DFT results

Hf2ZrTiN4 [Pmm2] by DFT (PBE) → unit-cell parameter a 3.185 Å, unit-cell parameter b 4.493 Å, unit-cell parameter c 6.354 Å, mass per unit volume 10.09 g cm⁻³, ⟨dNN⟩ 2.226 Å
Ag2NiSn [P4/nmm, #129] by DFT (PBEsol) → unit-cell parameter a 4.155 Å, unit-cell parameter c 7.481 Å, mass per unit volume 10.11 g cm⁻³, ⟨dNN⟩ 2.698 Å, smallest first-neighbour distance of nickel 2.600 Å, longest Ni–neighbour distance in the first coordination sphere 2.938 Å
MgZnSeTe [P3m1, #156] by DFT (PBEsol) → unit-cell parameter a 4.262 Å, unit-cell parameter c 6.934 Å, mass per unit volume 4.510 g cm⁻³, ⟨dNN⟩ 2.526 Å
NiBrI [R3m, #160] by PBE+D3(BJ) → unit-cell parameter a 3.783 Å, unit-cell parameter c 18.28 Å, mass per unit volume 5.839 g cm⁻³, ⟨dNN⟩ 2.610 Å, smallest first-neighbour distance of iodine 2.666 Å, longest I–neighbour distance in the first coordination sphere 2.666 Å
In2GeSiO7 [Cm, #8], biaxial ε∥ = +2%, (001) plane by DFT (PBEsol) → unit-cell parameter a 6.713 Å, unit-cell parameter b 8.921 Å, unit-cell parameter c 4.764 Å, mass per unit volume 5.287 g cm⁻³, ⟨dNN⟩ 1.765 Å, smallest first-neighbour distance of silicon 1.618 Å
YSc2AlN4 [I-4m2, #119] by DFT (r2SCAN) → unit-cell parameter a 4.575 Å, unit-cell parameter c 8.942 Å, mass per unit volume 4.646 g cm⁻³, ⟨dNN⟩ 2.178 Å
Zr3Al3C5 [P6_3/mmc, #194] by DFT (r2SCAN) → unit-cell parameter a 3.348 Å, unit-cell parameter c 27.63 Å, mass per unit volume 5.135 g cm⁻³, ⟨dNN⟩ 2.143 Å, smallest first-neighbour distance of zirconium 2.304 Å, longest Zr–neighbour distance in the first coordination sphere 2.494 Å; vs expt.: a = 3.347, c = 27.642 Å (powder, X-ray diffraction), density = 5.02 g/cm³ (ceramic)
Sb2Te3 [Pnma] by PBE+D3(BJ) → unit-cell parameter a 12.49 Å, unit-cell parameter b 4.218 Å, unit-cell parameter c 12.02 Å, mass per unit volume 6.572 g cm⁻³, ⟨dNN⟩ 2.911 Å; vs expt.: Sb2Te3 (rhombohedral, R-3m): density = 6.5 g/cm³